DFT results

We ran PBE0 on trigonal MgZn2O3 [P3m1] (15 GPa) and found that its calculated smallest direct gap is 3.914 eV. As measured, MgZn2O3 (alloy, P63mc) has a band gap of 3.99 eV (film, optical transmission).
We ran r2SCAN+D3(BJ) on 3R-MoSSe [R3m] (6 GPa) and found that its lattice constant a is 3.190 Å, its lattice constant c is 17.82 Å, its density is 6.567 g/cm³, its mean distance to the nearest neighbour is 2.425 Å, its shortest distance from Se to its first shell of neighbours is 2.501 Å and its longest distance from Se to its first shell of neighbours is 2.501 Å.